## tantalum niobium vanadium carbide TaNbV$_{2}$C$_{3}$ (space group R3m, rhombohedral)
HSE12s results
volume: 11 Å³/atom

## silver copper chloride Ag$_{4}$CuCl$_{5}$ (space group R3m, rhombohedral), biaxial ε$_{∥}$ = +2.4%, (0001) plane
r²SCAN results
volume: 25 Å³/atom

## lutetium silver sulfide LuAgS$_{2}$ (space group I4$_{1}$md, tetragonal), at 1.5 GPa
r²SCAN results
volume: 21 Å³/atom

## intermetallic ScPt$_{5}$Pb$_{2}$ (space group I4/mmm, tetragonal)
PET-OMAD-S (machine-learned potential) results
volume: 20 Å³/atom

## NiAs-type aluminum arsenide (space group P6$_{3}$/mmc, hexagonal), biaxial ε$_{∥}$ = -2%, (0001) plane
r²SCAN+D3(BJ) results
volume: 17 Å³/atom
experiment: unstrained AlAs (F-43m): volume = 22.67 Å³/atom (diffraction)

## SrLaZn2Si2 (space group P-3m1), +1.5% biaxial strain in the (0001) plane
r²SCAN results
volume: 24 Å³/atom

## Ac2O3 (space group P-3m1), -3% biaxial strain in the (0001) plane
HSE06 results
volume: 18 Å³/atom
experiment: unstrained Ac2O3 (P-3m1): volume = 18.16 Å³/atom (diffraction)

## TiSi (space group P4/mmm)
SG4 results
volume: 14 Å³/atom